Task: estimate the RPBE result for Ca2In [Pnma].
Answer: energy of adsorption of H minus that of OH using the Hammer–Hansen–Nørskov revised PBE (RPBE) functional 1.63 eV

Q: What does DFT-r2SCAN give for titanium niobium oxide (TiNb2O7) [#1] (remark: no self-trapped carrier was found)?
A: The self-trapping energy EST for electrons is 0.00 eV and the small electron polaron binding energy on a metal or metalloid site is 0.00 eV.

Task: estimate the PBE0 result for normal spinel magnesium aluminate.
Answer: atomic volume 9.4 Å³/atom
Measurements on it find a volume of 9.42 Å³/atom (diffraction).

Q: What does DFT-r2SCAN give for Ti4Sb3 [#220]?
A: The elongation of the equilibrium morphology is 1, the flatness of the equilibrium crystal habit is 1, the ⟨γ⟩_Wulff is 1.14 J/m², the formation energy of a 5-nanometer particle is -0.364 eV atom⁻¹ and the particle sphericity from the Wulff construction is 0.98.

Q: What does DFT-r2SCAN give for Sc5HfN5 [#8]?
A: The density is 5.69 g/cm^3, the formation energy with respect to competing phases is 13 meV/atom, the E_coh is 6.57 eV atom⁻¹ and the DOS at the Fermi level is 0.25 per eV per atom.

Q: What does DFT-r2SCAN give for K3Pd3P2 [#166]?
A: The density is 4.36 g/cm^3, the formation energy with respect to competing phases is -15 meV/atom, the E_coh is 3.22 eV atom⁻¹ and the DOS at the Fermi level is 0.47 per eV per atom.

Q: What does DFT-r2SCAN give for ScZr4N4 [#12]?
A: The shear modulus G is 123 GPa and the elastic modulus (E) is 308 GPa.

Q: What does DFT-r2SCAN give for Ca3InP3 [#62]?
A: The bulk modulus is 52 GPa.

Q: What does r2SCAN+rVV10 give for chalcopyrite GaAlAs2 [I-42d]?
A: The atomic volume is 22.6 Å³/atom.

Task: estimate the DFT-r2SCAN result for a (0001)-oriented surface of NdGa3 [#194].
Answer: electron work function 3.61 eV

Q: What does DFT-HSE06 give for strontium metaniobate (SrNb2O6) [#62]?
A: The theoretical E_gap is 4.44 eV.
Experiment gives SrNb2O6 (P21/c) a band gap of 4.18 eV (powder, UV-vis diffuse reflectance absorption edge).

Q: What does DFT-r2SCAN give for a (221)-oriented surface of MgPt3 [#221]?
A: The γ_surf is 1.80 J/m².

Task: estimate the DFT-r2SCAN result for MgMnAlS4 [#74].
Answer: atomic volume 19.1 Å³/atom

Q: What does the study of adsorption in HSE06+D4 (starting from r2SCAN+rVV10's structures) give for the (102) surface of In3GaSb4 [I-42m]?
A: The NH3 adsorption energy (HSE06+D4) is -1.14 eV.

Task: estimate the DFT-r2SCAN result for Ag16Cd7FeSi8O32 [#5].
Answer: density 6.44 g/cm^3, formation energy with respect to competing phases 76 meV/atom and E_coh 4.39 eV atom⁻¹

Q: What does r2SCAN+rVV10 give for a (110)-oriented surface of cubic Laves phase lanthanum dialuminide?
A: The electron work function is 3.72 eV.